Simulation summary

HfV2C2 (space group R-3m) by MACE-MPA-0 (machine-learned potential) (remark: without LO-TO splitting) → highest-frequency Γ mode without LO–TO splitting 530 cm^-1
cubic Y6Ga2N (space group No. 225) by HSE06 (remark: without LO-TO splitting) → highest-frequency Γ mode without LO–TO splitting 418 cm^-1
rhombohedral ordered Sc3Zn0.5Hg0.5N (space group No. 155) by PET-OMat-S (machine-learned potential) (remark: without LO-TO splitting) → highest-frequency Γ mode without LO–TO splitting 456 cm^-1
Al5InNP3As2 (space group Pm) by PET-OMAD-S (machine-learned potential) (remark: without LO-TO splitting) → highest-frequency Γ mode without LO–TO splitting 526 cm^-1
cubic ordered Si0.375Ge0.625 (space group No. 215) by r2SCAN (remark: without LO-TO splitting) → highest-frequency Γ mode without LO–TO splitting 408 cm^-1
hexagonal TlRbLa2O4 (space group No. 187) by MACE-MPA-0 (machine-learned potential) (remark: without LO-TO splitting) → highest-frequency Γ mode without LO–TO splitting 430 cm^-1
orthorhombic Ag2PdO2 (space group No. 71) by PBEsol (remark: without LO-TO splitting) → highest-frequency Γ mode without LO–TO splitting 476 cm^-1
tetragonal Ru8Ag (space group No. 139) by PET-OMat-S (machine-learned potential) (remark: without LO-TO splitting) → highest-frequency Γ mode without LO–TO splitting 268 cm^-1
hexagonal ZrTaSi (space group No. 189) by PBEsol (remark: without LO-TO splitting) → highest-frequency Γ mode without LO–TO splitting 449 cm^-1
tetragonal LiAlSiS4 (space group No. 82) by PET-OMAD-S (machine-learned potential) (remark: without LO-TO splitting) → highest-frequency Γ mode without LO–TO splitting 524 cm^-1
rock-salt ScN (space group Fm-3m) by PET-OMat-S (machine-learned potential) (remark: without LO-TO splitting) → highest-frequency Γ mode without LO–TO splitting 278 cm^-1; vs observed: ScN (Fm-3m): highest zone-centre phonon = 340.7 cm⁻¹ (film, spectroscopic ellipsometry)
tetragonal Nb3WMo4 (space group No. 123) by MACE-MPA-0 (machine-learned potential) (remark: without LO-TO splitting) → highest-frequency Γ mode without LO–TO splitting 257 cm^-1
orthorhombic MgRuIn (space group No. 38) by HSE06 (remark: without LO-TO splitting) → highest-frequency Γ mode without LO–TO splitting 338 cm^-1
Ba6ZnAu (space group I4/mmm) by PET-MAD-S 1.6 (machine-learned potential) (remark: without LO-TO splitting) → highest-frequency Γ mode without LO–TO splitting 103 cm^-1
tetragonal ordered CaSrSi0.5Ge0.5 (space group No. 115) by vdW-DF-C09 (remark: without LO-TO splitting) → highest-frequency Γ mode without LO–TO splitting 221 cm^-1
cubic silver hexafluoroantimonate (AgSbF6) (space group No. 225) by SevenNet-l3i5 (machine-learned potential) (remark: without LO-TO splitting) → highest-frequency Γ mode without LO–TO splitting 575 cm^-1
In6TeSe2S3 (space group P3m1) by MACE-MPA-0+D3(BJ) (machine-learned potential) (remark: without LO-TO splitting) → highest-frequency Γ mode without LO–TO splitting 286 cm^-1
gamma-brass Cu9In4, at 5 gigapascals by PET-OMAD-S (machine-learned potential) (remark: without LO-TO splitting) → highest-frequency Γ mode without LO–TO splitting 249 cm^-1
tetragonal Ta5Co4Mo (space group No. 123) by EAM (force field) (remark: without LO-TO splitting) → highest-frequency Γ mode without LO–TO splitting 224 cm^-1
monoclinic ordered MgSnTe0.25S0.25Se1.5 (space group No. 8) by MACE-MPA-0 (machine-learned potential) (remark: without LO-TO splitting) → highest-frequency Γ mode without LO–TO splitting 312 cm^-1
tetragonal CsRbOsCl4Br2 (space group No. 119) by PBEsol (remark: without LO-TO splitting) → highest-frequency Γ mode without LO–TO splitting 330 cm^-1
TaCo4Ge5 (space group P4/mmm) by PET-OMat-S (machine-learned potential) (remark: without LO-TO splitting) → highest-frequency Γ mode without LO–TO splitting 224 cm^-1
SrRu2Ga2 (space group I4/mmm) by MACE-MPA-0 (machine-learned potential) (remark: without LO-TO splitting) → highest-frequency Γ mode without LO–TO splitting 213 cm^-1
rhombohedral ZnInPS (space group No. 160) by N12 (remark: without LO-TO splitting) → highest-frequency Γ mode without LO–TO splitting 349 cm^-1